Simulation summary

Crystal & Symmetry & System & Method & Remark & Result & lab value \\
\hline
tetragonal VTi$_{2}$GeSi$_{5}$ & I4mm & - & GGA-PBE & - & density 4.686 g/cm³; mean distance to the nearest neighbour 2.627 Å; lattice constant a 3.211 Å; lattice constant c 24.73 Å; mean distance from the Ti site to its 10 nearest neighbours 2.700 Å & - \\
cubic Ba$_{2}$SnTiO$_{6}$ & Fm$\bar{3}$m & - & MACE-MPA-0 (machine-learned potential) & - & volume 14 Å³ per atom & - \\
orthorhombic ordered Hf$_{0.125}$Ti$_{0.875}$Si & Pmmm & uniaxial strain ∥ [010]: +1.6% & GGA-PBEsol & - & lattice constant a 3.621 Å; lattice constant b 7.736 Å; lattice constant c 8.302 Å; density 5.272 g/cm³; mean distance to the nearest neighbour 2.639 Å; shortest distance from Si to its first shell of neighbours 2.602 Å & - \\
trigonal Ge$_{2}$SeCTe$_{5}$ & P3m1 & - & GGA-PBE & doubtful: it includes the strain energy of another functional's geometry & energy of formation 0.5 eV per atom & - \\
tetragonal InLiO & P4/mmm & (110) plane strained biaxially by -0.8% & DFT-LDA & - & lattice constant a 2.932 Å; lattice constant c 4.388 Å; density 6.066 g/cm³; mean distance to the nearest neighbour 2.102 Å; shortest distance from Li to its first shell of neighbours 2.056 Å; longest distance from Li to its first shell of neighbours 2.090 Å & - \\
Hf$_{3}$S$_{5}$Se & - & 2D sheet & GGA-PBEsol & - & mean in-plane Young's modulus of the sheet 78.36 N/m & - \\
tetragonal Hf$_{4}$Sn$_{2}$SiGeO$_{16}$ & P$\bar{4}$m2 & uniaxial strain ∥ [110]: +1.6% & GGA-PBEsol & - & energy relative to the unstrained cell 0.939 meV/atom; uniaxial stress, positive in tension 1.674 GPa & - \\
hexagonal Si$_{3}$P$_{4}$ & P6$_{3}$/m & external pressure of 1.5 GPa & MACE-MPA-0+D3(BJ) (machine-learned potential) & - & volume 20 Å³ per atom & - \\
LaScGaN3 (lanthanum scandium gallium nitride) & P3m1 & - & GGA-PBE & - & density 6.246 g/cm³; mean distance to the nearest neighbour 2.296 Å; lattice constant a 3.360 Å; lattice constant c 8.036 Å; mean distance from the La site to its 6 nearest neighbours 2.516 Å & - \\
tetragonal CoNiAl$_{2}$ & P4/mmm & external pressure of 3 GPa & EAM (force field) & without LO-TO splitting & top optical phonon 374 cm⁻¹ & - \\
wurtzite ZnO & P63mc & +0.5% uniaxial strain along [0001] & PET-OMat-S (machine-learned potential) & - & volume 12 Å³ per atom & unstrained ZnO (P63mc): volume = 11.90 Å³/atom (293 K, diffraction) \\
orthorhombic InGaSTe & Pmn2$_{1}$ & uniaxial strain ∥ [100]: +1.5% & PET-OMAD-S (machine-learned potential) & - & energy relative to the unstrained cell 0.831 meV/atom; uniaxial stress, positive in tension 0.692 GPa & - \\
orthorhombic Ta$_{3}$Mn$_{3}$Sb$_{2}$ & Pmm2 & (010) plane strained biaxially by +2.4% & r²SCAN & - & net moment 1.1 μB per atom & - \\
monoclinic ordered GeSe$_{0.5}$Te$_{0.5}$ & Cm & uniaxial strain ∥ [010]: -0.75% & SevenNet-0 (machine-learned potential) & - & volume 27 Å³ per atom & - \\
orthorhombic GeSi$_{5}$ & Imm2 & - & GGA-PBEsol & - & shear modulus (Hill average) 60.18 GPa; Young's modulus (Hill average) 147.5 GPa & - \\
tetragonal Pb$_{2}$HfSnO$_{6}$ & P4mm & - & PW91 & - & calculated smallest direct gap 2.538 eV & - \\
rhombohedral TaCr$_{4}$C$_{5}$ & R$\bar{3}$m & ferromagnetic & LAK & - & density of states within about 0.2 eV of the Fermi level 0.332 states/eV per atom; spin polarisation near the Fermi level 45.91 %; largest spin moment on one atom 2.211 μB & - \\
orthorhombic W$_{2}$MoSi$_{6}$ & C222 & (010) plane strained biaxially by -3.6% & rSCAN & - & calculated band gap 0.0 eV & - \\
monoclinic ordered Mg$_{0.5}$Zn$_{0.5}$O & C2 & uniaxial strain ∥ [010]: -0.75% & MACE-MPA-0 (machine-learned potential) & - & energy relative to the unstrained cell 0.133 meV/atom; uniaxial stress, positive in tension -0.453 GPa & - \\
tetragonal Fe$_{2}$Pt$_{3}$Ni$_{3}$ & P4mm & - & MACE-MPA-0 (machine-learned potential) & - & volume 13 Å³ per atom & - \\
rhombohedral ScBi$_{2}$InO$_{6}$ & R$\bar{3}$ & - & GGA-PBEsol & - & volume 14 Å³ per atom & - \\
monoclinic Ta$_{3}$VO$_{10}$ & Pm & uniaxial strain ∥ [010]: -2% & GGA-PBE & - & energy relative to the unstrained cell 4.006 meV/atom; uniaxial stress, positive in tension -4.467 GPa & - \\
In2VPO8 & Amm2 & - & rev-vdW-DF2 & - & hole mass (harmonic mean over directions) 1.689 m_e & - \\
tetragonal ordered Hf$_{0.25}$Zr$_{0.75}$O$_{2}$ & P$\bar{4}$m2 & - & GGA-PBEsol & - & calculated band gap 4.1 eV & - \\
Ba2TiZrO6 & Fm-3m & - & rigid-ion Morse (force field) & - & shear modulus (Hill average) 89.40 GPa; Young's modulus (Hill average) 228.1 GPa; elastic constant C11 263.5 GPa; elastic constant C12 122.8 GPa; elastic constant C44 105.0 GPa & - \\
monoclinic InGa$_{2}$AsBi$_{2}$ & Cm & - & GGA-PBE & - & density of states within about 0.2 eV of the Fermi level 0.099 states/eV per atom & - \\
GeSnO4 & P-3m1 & at 2 GPa & SevenNet-0 (machine-learned potential) & - & volume 25 Å³ per atom & - \\
NaSrTa2O6 & Cmmm & - & MACE-MPA-0 (machine-learned potential) & - & energy of formation -2.9 eV per atom & - \\
monoclinic ordered In$_{0.4}$Sc$_{0.6}$N & C2/m & in the Y$_{2}$Sc$_{3}$N$_{5}$ lattice & GGA-PBEsol & - & mean distance to the nearest neighbour 2.268 Å; mean distance from the In site to its 6 nearest neighbours 2.353 Å & - \\
La3Sn & Pm-3m & - & GGA-PBEsol & - & energy of formation -0.5 eV per atom & - \\
Ba4Hf2ZrTiO12 & I4mm & -0.5% uniaxial strain along [100] & GGA-PBE & doubtful & hole mass (harmonic mean over directions) 1.245 m_e & - \\
CdCo3O4 & Pm & - & GGA-PBEsol & not the ground state & volume 12 Å³ per atom & - \\